Calculated properties

crystal	space group	case	functional	remark	result	expt.
monoclinic calcium carbide-II(010) slab	-	6.1 Å thick film	PBE0@PBE	-	calculated minimum vertical band gap 4.091 eV	-
CoNiSi4	R-3m	-	DFT (LDA)	-	electronic density of states near the Fermi level (within about 0.4 eV) 0.202 states/eV per atom	-
NbMoS2Se2	#156	substitutional W on the Mo site (W_Mo), 1/4 substitution	DFT-PBE	doubtful: it includes the strain energy of another functional's geometry	substitution energy 0.24 eV	-
1T-hafnium diselenide	-	freestanding sheet, 4-layer	r²SCAN+rVV10	-	ionisation energy 5.78 eV	-
HfZrN2	#123	-	PET-OMat-S (machine-learned potential)	-	compression modulus 247 GPa	-
BiSbS3	#160	freestanding sheet, 1 layer thick	DFT (LDA)	-	formation energy from the elements -0.37 eV atom⁻¹	-
RuVO3	#161	-	DFT-PBE	-	D_calc 6.559 g/cc; average nearest-neighbour interatomic distance 1.953 angstrom; lattice parameter a 4.858 angstrom; cell parameter along the c axis 14.87 angstrom; average distance between Ru and its 6 nearest neighbours 2.061 angstrom	-
dhcp Co	P63/mmc	-	PET-OMat-S (machine-learned potential)	-	atomic volume 10.8 Å³/atom	Co (Fm-3m): volume = 11.13 Å³/atom (291 K, diffraction)
In8TeSSe6	#8	-	PET-OMAD-S+D3(BJ) (machine-learned potential)	-	formation energy from the elements -0.41 eV atom⁻¹	-
zirconium titanate	#4	-	DFT-PBE	-	atomic volume 11.0 Å³/atom	-
Ba2TiSnO6	Fm-3m	-	DFT-PBE	-	D_calc 6.427 g/cc; average nearest-neighbour interatomic distance 2.193 angstrom; lattice parameter a 8.219 angstrom; average distance between Ba and its 12 nearest neighbours 2.906 angstrom	-
CaPbF4	#11	substitutional O on the F site (O_F) (site 1 of 4), O doping level: 12.5%	DFT-PBEsol	-	cell parameter along the c axis 7.390 angstrom; mean distance between the dopant and its 3 nearest neighbours 2.308 angstrom; change in average atomic volume -2.604 %	-
CoPd3(111) slab	#221	8.9 Å thick film	LDA (VWN)	-	calculated bandgap energy 0.00 eV	-
Ga4AlAs5	Imm2	(100) surface, 6.0 Å film	DFT-PBEsol	-	ionisation energy 5.10 eV	-
YLuF6	#10	neutral F vacancy (V_F) (next to 3 F, 2 Lu and 1 Y), 32-atom supercell, referenced to the pure elements	DFT-PBE	doubtful: it includes the strain energy of another functional's geometry	defect formation energy 6.33 eV	-
silica	#119	substitutional Ag on the Si site (Ag_Si) (site 1 of 2), Ag doping level: 20%	LAK	doubtful: the moment doesn't fit the electron count, so bands are partly filled on this k-mesh	total spin magnetic moment of the cell 2.086 μB; largest single-site spin moment (m_max) 0.589 μB	-
2H-gallium phosphide(10-10) slab	-	10.1 Å thick film	DFT-PBE	-	calculated bandgap energy 1.47 eV	GaP (P63mc): band gap = 2.19 eV (nanostructure, film, 10 K, photoluminescence excitation)
NaLiAg6	#12	neutral Na vacancy (V_Na), periodic cell with 32 atoms	DFT-PBE	-	average nearest-neighbor outward relaxation at the defect site -0.075 angstrom; largest displacement of a host atom 0.105 angstrom	-
SrCa3Zn2N4	#38	-	DFT-PBEsol	doubtful	static relative permittivity 17.6	-
NbPBr	#187	biaxially strained by -0.75% in the (0001) plane	DFT (LDA)	-	electronic density of states near the Fermi level (within about 0.4 eV) 0.558 states/eV per atom	-
SnSSe(110) slab	#74	5.3 Å thick film	DFT-PBEsol	-	specific surface energy 0.34 J m-2	-
SnGeSi2O8	#5	-	rigid-ion Morse (force field)	-	compression modulus 5 GPa	-
Hf2ZrC3(001) slab	#71	14.6 Å thick film	DFT (LDA)	-	average nearest-neighbour interatomic distance 2.244 angstrom; film thickness (nucleus to nucleus) 12.92 angstrom; min. internuclear distance 2.153 angstrom	-
IrRhAl4	I4/mmm	Ni substituting for Rh, 1 in 4	PBE+rVV10L	-	electronic density of states near the Fermi level (within about 0.4 eV) 0.381 states/eV per atom	-
AlGa3O6	#8	-	AM05	-	atomic volume 10.4 Å³/atom	-
Ga3AlAsSb3	R3m	neutral As vacancy, 32-atom cell	PBEsol+D3(BJ)	-	calculated gap between the highest occupied and lowest unoccupied levels 0.000 eV	-
Al7Te10	R32	-	DFT-PBEsol	-	formation energy from the elements -0.38 eV atom⁻¹	-
Y3InP4	#221	neutral antisite Y on the In sublattice (Y_In), 32-atom supercell, referenced to the pure elements	LAK	doubtful: it includes the strain energy of another functional's geometry	defect formation energy -3.73 eV	-
GeTiO4	#65	substitutional Nb on the Ti site (Nb_Ti), 1/4 substitution	DFT-r2SCAN	doubtful: it includes the strain energy of another functional's geometry	substitution energy 2.05 eV	-
Sb2Te3	R-3m	sheet, 3 layers	PBE+D3(BJ)	-	E_vac − E_CBM 4.27 eV	-
Ta3CN2	#38	-	DFT-PBE	-	lattice parameter a 2.933 angstrom; b-axis length 9.221 angstrom; cell parameter along the c axis 5.215 angstrom; D_calc 13.73 g/cc; average nearest-neighbour interatomic distance 2.100 angstrom; min. internuclear distance 2.046 angstrom	-
rutile tin dioxide(100) slab	#136	7.2 Å thick film	DFT-PBEsol	-	E_vac − E_CBM 6.32 eV	SnO2 (P42/mnm): electron affinity = 4.8 eV